{"compound": "ThNCl", "space_group": "P4/nmm", "method": "HSE06 hybrid DFT", "calculated bandgap [eV]": 3.66, "measured": "band gap 3.79 eV (UV-vis diffuse reflectance)"}
{"compound": "Cd2SeTe", "space_group": "P3m1", "method": "HSE06 hybrid DFT", "calculated bandgap [eV]": 0.72}
{"compound": "In₂PSb", "space_group": "R3m", "method": "AM05", "calculated bandgap [eV]": 0.00}
{"compound": "ferroelectric LiTaO3", "space_group": "R3c", "method": "HSE06 hybrid DFT", "calculated bandgap [eV]": 5.37, "measured": "band gap 4.8 eV"}
{"compound": "K₂TeCl₆", "space_group": "Fm-3m", "method": "GW (G0W0@PBE)", "calculated bandgap [eV]": 3.65}
{"compound": "HgZnS2", "space_group": "P3m1", "method": "LDA (VWN)", "calculated bandgap [eV]": 0.26}
{"compound": "Li₂F", "space_group": "P-3m1", "method": "DFT (PBE)", "calculated bandgap [eV]": 0.00}
{"compound": "Ni₂Pt₂GeSi₃", "space_group": "Pm", "system": "1 + 1 superlattice", "method": "DFT-LDA", "calculated bandgap [eV]": 0.00}
{"compound": "WMoSeSTe2", "space_group": "P3m1", "system": "1 + 1 superlattice", "method": "r2SCAN+rVV10", "calculated bandgap [eV]": 0.59}
{"compound": "AgYF₄", "space_group": "R-3m", "method": "HSE06@PBE", "calculated bandgap [eV]": 4.28}
{"compound": "cubic perovskite CsPbF₃", "method": "GW (G0W0@PBE)", "calculated bandgap [eV]": 4.71}
{"compound": "Ta₂SiS₂", "system": "sheet", "method": "LDA (VWN)", "calculated bandgap [eV]": 0.00}
{"compound": "FePdNiPt", "space_group": "P4/mmm", "system": "1 + 1 superlattice", "method": "DFT-LDA", "calculated bandgap [eV]": 0.00}
{"compound": "SbSI", "space_group": "Pnma", "method": "HSE06@PBE", "calculated bandgap [eV]": 2.23, "measured": "optical gap 1.95 eV (paraelectric, 300 K, optical absorption edge)"}
{"compound": "AlGaO3", "space_group": "Cm", "system": "1 + 1 superlattice", "method": "DFT-LDA", "calculated bandgap [eV]": 3.05, "measured": "AlGaO3 (alloy, R-3c): band gap 6.45 eV (film, XPS energy-loss onset)"}
{"compound": "Na₂O", "space_group": "Pn-3m", "method": "HSE06 hybrid DFT", "calculated bandgap [eV]": 1.77}